Calculated properties

Q: What does GGA-PBEsol give for InGa5Al2P8 [I-4, no. 82]?
A: The hole mass (harmonic mean over directions) is 0.237 m_e and the energy of mixing from In3AlP4 and Ga3AlP4 in the I-42m structure is 6.678 meV/atom.

Task: estimate the rev-vdW-DF2 result for Cr2Cl3Br3 [R3, no. 146].
Answer: formation energy -1.1 eV/atom

Task: estimate the HSE06@PBE result for GaTeCl [Pnnm, no. 58].
Answer: calculated widest gap near the Fermi level 2.887 eV and calculated gap between filled and empty levels 2.887 eV

Q: What does PBE+D3(BJ) give for SnSiS2Te2 [Pm, no. 6]?
A: The lattice constant a is 6.249 Å, the lattice constant b is 3.523 Å, the lattice constant c is 6.603 Å, the density is 5.330 g/cm³, the mean distance to the nearest neighbour is 2.515 Å and the β of the conventional cell is 92.52 °.

Q: What does MACE-MPA-0+D3(BJ) (machine-learned potential) give for a neutral Sr vacancy (V_Sr) in cubic strontium titanate (35-atom cell, from the pure elements)?
A: The formation energy is 8.6 eV.

Q: What does r2SCAN meta-GGA give for Ta at the Zr position (Ta_Zr) in Zr2Rh4AlPb [R-3m, no. 166] (1 in 8)?
A: The density of states within about 0.4 eV of the Fermi level is 0.512 states/eV per atom.

Task: estimate the HSE06@PBE result for the silicon-I (111) surface (15.7 Å film, hydrogen-capped).
Answer: calculated smallest direct gap 2.390 eV
In the lab, bulk Si (Fd-3m) shows a smallest direct gap of 3.4 eV (300 K).

Q: What does DFT-LDA give for Ca2CuO2Cl2 [I4/mmm]?
A: The formation energy is -2.4 eV/atom.

Task: estimate the r2SCAN meta-GGA result for a neutral Li vacancy in Li2PtH4 [I4/mmm] (28-atom cell).
Answer: net spin moment of the cell 1 μB and largest spin moment on one atom 0.179 μB

Task: estimate the GGA-PBEsol result for cesium hexafluorotitanate (Cs2TiF6) [P-3m1, no. 164].
Answer: density 4.338 g/cm³, mean distance to the nearest neighbour 2.153 Å, lattice constant a 6.150 Å, lattice constant c 4.997 Å and mean distance from Cs to its 12 nearest neighbours 3.157 Å
In experiments on it, the density is 4.1 g/cm³ and a = 6.213, c = 5.004 Å (295 K, X-ray diffraction).

Q: What does HSE03 give for a two-dimensional (2D) nanosheet of MoSSe [P-3m1, no. 164] (3 layers)?
A: The calculated band gap is 1.1 eV.
In experiments on MoSSe (P3m1), the optical gap is 1.68 eV (film, 1 layer, photoluminescence).

Task: estimate the r2SCAN meta-GGA result for the YCN (010) surface [C2/m, no. 12] (3.7 Å film).
Answer: electron affinity 4.1 eV